Simulation summary

r2SCAN predicts that wurtzite SiGe [P63mc] (-2.25% uniaxial strain along [1-100]) has a theoretical E_g (direct) of 0.760 eV.
PBEsol gives andalusite (Al2SiO5) a direction-averaged hole mass m_h (harmonic mean) of 3.008 m_e.
LAK predicts that an ultrathin sheet of HfZrS4 (+0.75% biaxial strain in its plane) has a VBM depth below vacuum of 6.9 eV.
GFN1-xTB (tight binding) gives SnSi4C3Ge2 [R3m] (at 4.5 GPa) a volume per atom of 15 Å³/atom.
PET-OMat-S (machine-learned potential) predicts that rock-salt CaTe [Fm-3m] has a bulk modulus B_0 of 39 GPa. As measured, CaTe (Fm-3m) has a bulk modulus of 41.8 GPa (high-pressure X-ray diffraction).
PBEsol gives AgRhPtBi [F-43m] a mass density of 14.68 g cm⁻³, a mean nearest-neighbour (NN) spacing of 2.827 Å, a cell length a of 6.528 Å and a mean distance d_avg of the 8 nearest atoms from the Ag site of 2.827 Å.
EAM (force field) gives NiAgCuAl [F-43m] a stiffness matrix element C11 of 88.91 GPa, a stiffness matrix element C12 of 111.3 GPa and a stiffness matrix element C44 of 45.18 GPa.
PBEsol gives GeSiO4 [P2_1] (+1.5% biaxial strain in the (001) plane) a volume per atom of 15 Å³/atom.